Computed values

double perovskite Sr₂FeReO₆ (100) (I4/m) (d_slab = 8.3 Å) was studied in r2SCAN (remark: doubtful), where its mean distance to the nearest neighbour equals 1.978 Å, its distance between the film's outermost nuclei equals 8.338 Å and its shortest distance between two atoms equals 1.729 Å.
Within r2SCAN, S substituting for O (S_O) (site 3 of 3) in rhombohedral Ba₃La₄O₉ (R3) (1 in every 18 substituted) is found to have a calculated widest gap near the Fermi level of 3.298 eV and a calculated gap between filled and empty levels of 3.298 eV.
Within PBEsol+DMFT, MnFe7 (I4/mmm) is found to have a largest lasting moment of a d shell in the paramagnet of 1.859 μB and a largest instantaneous moment of a d shell of 2.639 μB.
tetragonal La₂Pt₄AgGa₃ (P4̄m2) was studied in mBEEF, where its density of states within about 0.4 eV of the Fermi level equals 0.493 states/eV per atom.
tetragonal WFe₂Ni (I4̄m2) was studied in HSEsol, where its calculated band gap equals 0.00 eV.
Within r2SCAN, monoclinic Zr₂IrP (P2₁/m) is found to have a volume of 18.2 Å³/atom.
rhombohedral SrPuO₄ (112̄0) (R3̄m) (d_slab = 5.8 Å) was studied in HSE06 (remark: doubtful: it includes the strain energy of another functional's geometry), where its surface energy equals 0.50 J/m2.
Within r2SCAN+D3(BJ), rhombohedral TiP₂S₆ (R3) is found to have a volume of 21.9 Å³/atom. When TiP2S6 (Fdd2) is measured, the volume is 24.13 Å³/atom (diffraction).
Within r2SCAN+SOC, the neutral S self-interstitial (Sᵢ) in rhombohedral Zr₄SnS₈ (R3̄m) (26-atom simulation cell) is found to have a density of states within about 0.4 eV of the Fermi level of 0.386 states/eV per atom.
Sc substituting for Ga (Sc_Ga) in zinc-blende GaSb (F4̄3m) (1 in every 16 substituted) was studied in PBEsol, where its calculated widest gap near the Fermi level equals 0.244 eV and its calculated gap between filled and empty levels equals 0.244 eV. When undoped GaSb (sphalerite, F-43m) is measured, the band gap is 0.68 eV (298 K).
Within LAK, a neutral Ge-on-Sn antisite in SnSi3CGe3 (Pmm2) (32-atom cell, from the pure elements) (remark: doubtful: it includes the strain energy of another functional's geometry) is found to have a defect formation energy of -0.91 eV.
MgPb3Sn2Te6 (P-1) was studied in AM05, where its calculated widest gap near the Fermi level equals 0.598 eV and its calculated gap between filled and empty levels equals 0.598 eV.